Computed values

With PET-MAD-S 1.6 (machine-learned potential), we obtain for GeN2OSi in #8 (+1.5% biaxial strain in the (001) plane) a volume of 13 Å3/atom.

Calculations on the lanthanum platinum phosphide LaPt3P in #99 with OFR2 yield a volume of 18 Å3/atom.

With HSE06, we obtain for CaGe2PtSi in #107 (-1.2% biaxial strain in the (110) plane) a volume of 19 Å3/atom.

Calculations on the barium copper arsenide BaCu4As2 in #65 with PET-OMAD-S (machine-learned potential) yield a volume of 18 Å3/atom. When BaCu4As2 (R-3m) is measured, the volume is 18.09 Å³/atom (diffraction).